Computed values

We ran PBEsol on delafossite AgAlO2 (space group R-3m) (at 6 GPa) and found that its volume is 11 Å³/atom. In the lab, AgAlO2 (P63/mmc) at ambient pressure shows a volume of 11.09 Å³/atom (diffraction).
We ran r2SCAN+rVV10 on Ge$_{3}$S$_{2}$Se$_{2}$Te$_{2}$ (space group P3m1, no. 156) and found that its volume is 23 Å³/atom.
We ran r2SCAN on ordered Mo$_{0.375}$W$_{0.625}$ (space group Pmm2, no. 25) and found that its volume is 16 Å³/atom.
We ran SCAN on Fe$_{3}$PdP (space group Pm$\bar{3}$m, no. 221) and found that its volume is 15 Å³/atom.